Simulation summary

When MgAg5Al4 in P4/mmm is calculated with SevenNet-0 (machine-learned potential), the average volume per atom is 17 Å3/atom. We ran DFT (LDA) on RuZrSi in P4/nmm and found that its average volume per atom is 16 Å3/atom. In experiments on RuZrSi (P-62m), the volume is 15.78 Å³/atom (diffraction).